DFT results

We ran r2SCAN on tetragonal WMoGeSi3 (#99) (+2.25% biaxial strain in the (001) plane) and found that its volume is 14.3 Å³ per atom.

We ran MACE-MPA-0 (machine-learned potential) on Ca2LiZn3Al4 (P-4m2) and found that its volume is 19.9 Å³ per atom.

We ran SevenNet-l3i5 (machine-learned potential) on tetragonal Zn2SiO4 (#122) (at 5 GPa) and found that its volume is 11.4 Å³ per atom. In the lab, Zn2SiO4 (R-3) at ambient pressure shows a volume of 12.46 Å³/atom (diffraction).

When monoclinic Ti2InTe4 (#10) is calculated with MACE-MPA-0 (machine-learned potential), the bulk modulus is 23 GPa.

When rhombohedral V3Mn3Sb2 (#155) is calculated with SevenNet-l3i5 (machine-learned potential), the elastic constant C44 is 25.46 GPa, the Poisson's ratio (Hill average) is 0.403, the longitudinal speed of sound in a polycrystal is 4.345 km/s, the transverse speed of sound in a polycrystal is 1.755 km/s and the elastic Debye temperature is 242.5 K.

When tetragonal Li2BeSnSe4 (#82) (at 1 GPa) is calculated with HSE06, the volume is 22.4 Å³ per atom.

When WMoRe2Te8 (Imm2) is calculated with rev-vdW-DF2 (remark: doubtful: the average over energy may be far from the value at the Fermi level itself, and can even change the other way), the density of states within about 0.4 eV of the Fermi level is 0.596 states/eV per atom.

When orthorhombic Ba6Zn2CdIn3 (#71) is calculated with PET-OMat-S (machine-learned potential), the shear modulus (Hill average) is 10.07 GPa, the Young's modulus (Hill average) is 26.41 GPa, the Poisson's ratio (Hill average) is 0.311, the longitudinal speed of sound in a polycrystal is 2.670 km/s, the transverse speed of sound in a polycrystal is 1.398 km/s and the elastic Debye temperature is 138.6 K.